PBEsol predicts that an Ag_Sr center in rock-salt SrO (Fm-3m, cubic) (with 6.25% silver) (remark: doubtful) has a M_tot per cell of 1 μB and a maximum local spin moment of 0.236 μB.
PBEsol gives the (11-20) surface of GaAlO3 (R3c) (9.8 Å film) an ionisation energy of 7.11 eV.
PBEsol predicts that a Bi_Se center (site 1 of 3) in Cd4SSe3 (Cm, monoclinic) (1-in-12 replacement) (remark: doubtful: the moment doesn't fit the electron count, so bands are partly filled on this k-mesh) has a M_tot per cell of 0.630 μB and a maximum local spin moment of 0.131 μB.
PBEsol gives a neutral Si-on-V antisite in A15 V3Si (Pm-3n) (32-atom cell) an electronic density of states near the Fermi level (within about 0.4 eV) of 1.049 states/eV per atom.
PBE predicts that the (100) facet of BiAs (C2/m, monoclinic) (7.2 Å thick) has a calculated Eg of 0.00 eV.
PBEsol predicts that the (111) facet of L12 Pd3Ti (4.5 Å thick) has a surface formation energy of 1.86 J m⁻².
PBE gives the (11-20) facet of Al4InP2As3 (R3m, rhombohedral) (4.0 Å thick) (remark: doubtful: it includes the strain energy of another functional's geometry) a surface formation energy of 0.55 J m⁻².
PBEsol predicts that HgCd3Te4 (P-43m, cubic) has an electron effective mass m* of 0.03 m₀.
r²SCAN+D3(BJ) predicts that SiSSe (P3m1, trigonal) has a volume of 19.8 A^3/atom.
PBEsol predicts that Ca4Bi2O (I4/mmm) has a directionally averaged hole effective mass (harmonic mean) of 0.177 m₀.
PBEsol gives PbBaSrF6 (P3m1, trigonal) an E_f of -3.39 eV/atom.
HSE06 gives a neutral In-on-Al antisite in InGaAl2N4 (P-42m) (32-atom cell) a calculated widest gap in the density of states around EF of 2.896 eV.
PBEsol predicts that Na5InS4 (P21/m) has a volume of 22.9 A^3/atom.
PW91 predicts that the (001) facet of Co3Fe2 (I4/mmm, tetragonal) (7.1 Å thick) has a net magnetic moment μ of 2.15 μB per atom.
LDA gives an atomically thin sheet of Bi3SbTe6 an ionisation energy of 5.39 eV.
PBEsol predicts that a neutral Ti_Ta center in TaTiO4 (Cmmm, orthorhombic) (24-atom supercell, elemental reference states) has a formation energy of -1.47 eV.
r2SCAN predicts that Al4As2SbP (R3m, rhombohedral) has a calculated widest gap in the density of states around EF of 0.656 eV and a calculated highest occupied to lowest unoccupied eigenvalue gap of 0.656 eV.
PBE gives In2BrI (Amm2) a cell parameter a of 4.830 Å, a cell parameter along the b axis of 4.786 Å and a unit cell dimension c of 12.78 Å.
r2SCAN gives the (100) facet of Al3PAs2 (I-4m2, tetragonal) (7.9 Å thick) an electron affinity of 4.28 eV.
MACE-MPA-0 (machine-learned potential) gives Y2S3 (Pbcn, orthorhombic) a Voigt–Reuss–Hill shear modulus of 24.83 GPa and a Young's modulus (Voigt–Reuss–Hill average) of 66.69 GPa.
In experiments on ZrO2 (monoclinic, P21/c), the mean surface energy is 1.9 J/m² (surface enthalpy, derived from calorimetric data). rigid-ion Morse (force field) predicts that the (010) surface of monoclinic ZrO2 (P21/c) (10.4 Å film) has a surface formation energy of 3.87 J m⁻².
Experimentally, Ba2BiNbO6 (double perovskite, R-3) has a band gap of 2.8 eV (film, 300 K, UV-vis-NIR absorption). TPSS gives Ba2BiNbO6 (I4/m) a calculated Eg of 2.28 eV.
LDA gives GaAl3MgCdO8 (R3m, rhombohedral) an E_mix (ref. CdMgGa4O8 and CdMgAl4O8, both F-43m) of 3.442 meV per atom.
Experiment gives Si3N4 (amorphous) an electron affinity of 2.1 eV. PBE gives the (0001) facet of β-Si3N4 (5.8 Å thick) an electron affinity of 3.62 eV.
LDA gives the (100) facet of SnNi2Sc2 (P4/mbm, tetragonal) (7.0 Å thick) a workfunction of 3.14 eV.
PET-OMAD-S (machine-learned potential) predicts that Ga4Al2ZnAgHf4 (P-1, triclinic) has a Voigt–Reuss–Hill shear modulus of 75.02 GPa, a Young's modulus (Voigt–Reuss–Hill average) of 186.0 GPa, a maximum zone-centre vibrational frequency of the computational cell of 392.8 cm^-1 and an E_mix (ref. Hf4AgZnAl6 and Hf4AgZnGa6, both C2/m) of -10.72 meV per atom.
PBE predicts that the (10-10) facet of ZrHf2C3 (P-3m1, trigonal) (5.7 Å thick) has an electronic density of states near the Fermi level (within about 0.2 eV) of 0.669 states/eV per atom.
rev-vdW-DF2 gives the (010) facet of SnGeSb2Se2Te3 (Cm, monoclinic) (11.8 Å thick) an ionisation energy of 4.67 eV.
PBE+D3(BJ) predicts that WMoS3Te (P-6m2) has a cell parameter a of 3.226 Å and a unit cell dimension c of 25.08 Å.
As measured, Al2O3 (amorphous) has an electron affinity of 3 eV. revPBE gives the (100) facet of theta-Al2O3 (5.8 Å thick) an electron affinity of 2.58 eV.
PW91 predicts that a neutral Nb_W center in CrWNb2N2 (P4mm, tetragonal) (24-atom host supercell) has an electronic density of states near the Fermi level (within about 0.4 eV) of 0.361 states/eV per atom.
r2SCAN predicts that AlPd5I2 (I4/mmm, tetragonal) (remark: doubtful: it includes the strain energy of another functional's geometry) has an E_f of -0.49 eV/atom.